Simulation summary

[HSE06 hybrid DFT] Mg2Ru2P in No. 127: computed band gap = 0.00 eV
[DFT-LDA] K2Na2HgAs2 in No. 166: shear modulus (Hill average) = 5.34 GPa, Young's modulus (Hill average) = 14.81 GPa, elastic constant C11 = 33.68 GPa, elastic constant C12 = 11.41 GPa, elastic constant C13 = 13.98 GPa
[rVV10] HfMoS3Te in No. 156: elastic constant C33 = 55.79 GPa, elastic constant C44 = 7.47 GPa, Poisson's ratio (Hill average) = 0.363
[TM] ZnInAsSe in R3m, -0.5% biaxial strain in the (0001) plane: volume = 25.2 Å³/atom
[SevenNet-0 (machine-learned potential)] Zn5Pb in No. 155 (remark: without LO-TO splitting): highest zone-center phonon = 159 cm-1
[PBEsol+SOC] Li2Cu in No. 139, cell parameters taken from Ag2Cu: density of states within about 0.2 eV of the Fermi level = 0.405 states/eV per atom, mean Fermi velocity = 6.485 10⁵ m/s
[HSE06 hybrid DFT] Ag2CuSn in No. 47 (remark: doubtful: it relaxed to a cell whose proportions differ from the given one's by over 8%): computed band gap = 0.00 eV
[GGA-PBEsol] Pd3Zn in No. 221, under biaxial strain of +0.75% in the (001) plane: volume = 14.2 Å³/atom
[GGA-PBEsol] InSnSb in No. 216: volume = 30.0 Å³/atom
[DFT-LDA] Ti2Ru3Ni in R-3m: formation energy = -0.22 eV/atom
[r2SCAN meta-GGA] LiZrSe2 in No. 164, under uniaxial strain of +0.75% in the [0001] direction: lattice constant a = 3.739 Å, lattice constant c = 6.717 Å, density = 5.230 g/cm³, mean distance to the nearest neighbour = 2.734 Å, shortest distance from Li to its first shell of neighbours = 2.737 Å, longest distance from Li to its first shell of neighbours = 2.737 Å
[HSE06 hybrid DFT] Ca4H6BrCl in No. 12: computed smallest direct gap = 2.779 eV
[GGA-PBEsol] Y3ScC2Te2 in No. 156: density of states within about 0.2 eV of the Fermi level = 0.229 states/eV per atom, shear modulus (Hill average) = 59.24 GPa, Young's modulus (Hill average) = 147.6 GPa, elastic constant C11 = 159.4 GPa, elastic constant C12 = 55.13 GPa, elastic constant C13 = 65.18 GPa
[r2SCAN meta-GGA] ScTe in No. 194, under biaxial strain of -0.8% in the (0001) plane: lowest optical phonon at the zone centre (negative if imaginary) = 75.19 cm⁻¹
[r2SCAN meta-GGA] In6WO12 in No. 148, under biaxial strain of -1.5% in the (0001) plane (remark: without LO-TO splitting): highest zone-center phonon = 823 cm-1
[EAM (force field)] AgPtPd2 in No. 123 (remark: without LO-TO splitting): highest zone-center phonon = 208 cm-1
[r2SCAN meta-GGA] MoWO5 in No. 38: formation energy = -2.14 eV/atom
[r2SCAN meta-GGA] rutile GeO2, under biaxial strain of -1% in the (110) plane: volume = 9.2 Å³/atom [lab value: unstrained GeO2 (P42/mnm): volume = 9.26 Å³/atom (diffraction)]
[GGA-PBEsol] CuIn4AlSe8 in No. 111 (remark: without LO-TO splitting): highest zone-center phonon = 358 cm-1
[N12] ZnSc2InN in P4/mmm: computed band gap = 0.00 eV
[r²SCANh] CaSnSeO6 in P312: computed band gap = 3.88 eV
[r2SCAN meta-GGA] RbZnAlBr6 in No. 149: static dielectric constant = 7.3
[GGA-PBEsol] AlB2-type TiB2 in No. 191, under uniaxial strain of -2.25% in the [11-20] direction: density of states within about 0.2 eV of the Fermi level = 0.129 states/eV per atom, energy relative to the unstrained cell = 8.951 meV/atom, uniaxial stress, positive in tension = -15.38 GPa
[HSE06 hybrid DFT] Heusler MnCo2Sn, under biaxial strain of -3% in the (001) plane (remark: doubtful; without LO-TO splitting): highest zone-center phonon = 236 cm-1
[rVV10] NbWS4 in No. 38: density of states within about 0.2 eV of the Fermi level = 0.472 states/eV per atom
[GAM] V2C in No. 166, cell parameters taken from Mo2C: resistivity times mean free path, ρλ (in the basal plane) = 14.17 10⁻¹⁶ Ω m², resistivity times mean free path, ρλ (along c) = 11.81 10⁻¹⁶ Ω m²
[HSE06 hybrid DFT] Ba2Lu2O5 in No. 123, under biaxial strain of -3% in the (001) plane: computed smallest direct gap = 3.432 eV
[r2SCAN meta-GGA] Zr2AlC MAX phase: volume = 17.4 Å³/atom
[HSE06 hybrid DFT] Ga3Al2As3P2 in No. 8, +2.25% [001]/[010] shear strain: computed band gap = 1.98 eV
[GGA-PBEsol] MoB in I41/amd, +1.6% biaxial strain in the (100) plane: density of states within about 0.2 eV of the Fermi level = 0.346 states/eV per atom, energy relative to the unstrained cell = 10.15 meV/atom, mean in-plane stress, positive in tension = 9.745 GPa
[GGA-PBEsol] BaAl2Se4 in Cccm (remark: without LO-TO splitting): highest zone-center phonon = 425 cm-1
[GGA-PBEsol] B4P2AsSb in No. 38, under 5 GPa: lowest optical phonon at the zone centre (negative if imaginary) = 109.3 cm⁻¹, mean lattice thermal conductivity at 300 K = 227.1 W/(m K), mean lattice thermal conductivity at 300 K with a single isotope of each element = 269.2 W/(m K)